crystal; symmetry; theory; atomic volume [Å3/atom]; observed
LiGa3Sb2S2; P-4m2; r²SCAN; 24.3; -
LiC6; P6/mmm, hexagonal; r²SCAN; 8.4; -
Si2Te3; C2/m; r²SCAN; 37.0; -
Fe2Pd; Fd-3m, cubic; r²SCAN; 13.1; -
GaVO4; P2/c; r2SCANh; 9.5; -
HfNb; Pm-3m, cubic; r²SCAN; 20.3; -
keatite (silica); -; r²SCAN; 13.6; volume = 13.22 Å³/atom (293 K, diffraction)
AgBiHfTiO6; R3, rhombohedral; r²SCAN; 12.7; -
CsIO3; Pmn21; r²SCAN; 20.6; CsIO3 (R3m): volume = 20.37 Å³/atom (296 K, diffraction)
MoFe5Al2; R-3m; revTPSS; 11.6; -
BeTe; P63mc; r²SCAN; 22.6; -
TlSn2Br5; Pna2_1, orthorhombic; r2SCAN+rVV10; 31.9; -
Ba3Sc2IrO9; P-3m1; HSE06; 13.8; -
Li7Nb7WO24; R3, rhombohedral; r2SCANh; 11.5; -
Ba2AgO4; I4/mmm, tetragonal; r2SCANh; 16.0; -
LiGa2AlTe3; P2/c, monoclinic; r2SCAN+rVV10; 28.7; -